Compound	Symmetry	Functional	Remark	Magnetic moment [μB/atom]	measured
quaternary Heusler MnCoNiSn	F-43m	r2SCAN	-	1.5	saturation moment per atom = 1.2 μB (5 K, magnetisation isotherm to 50 kOe)
Fe4Ir	I4/m	r2SCAN+rVV10	-	2.4	-
Dy3Rh7Si4	C2/m	r2SCAN	4f moments left out	0.0	-
Ta6SiC3	P21/m	r2SCAN	-	0.0	-
Hf4C3	R-3m	r2SCAN	-	0.0	-
Li2TaN2F	P-3m1	optB86b-vdW	-	0.0	-
Ti2ZnO	Cmcm	r2SCAN	the magnetic order is undecided	0.0	-
ordered CdSe0.8S0.2	P3m1	r2SCAN	-	0.0	-
Y4Mg3Zn	Im-3m	r2SCAN	-	0.1	-
Ra2La2O5	Cmce	HSE06	-	0.0	-
Mn7InN2	P4/mmm	r2SCAN	-	0.3	-
NbMoTe4	P-6m2	optB86b-vdW	-	0.0	-
LiSn4Se8	F-43m	r2SCAN	-	0.0	-
Ti3AlC	Pm-3m	r2SCAN	-	0.0	-
VSe5	P-1	r2SCAN+rVV10	-	0.0	-
InNb3O9	P21	r2SCAN+rVV10	-	0.0	-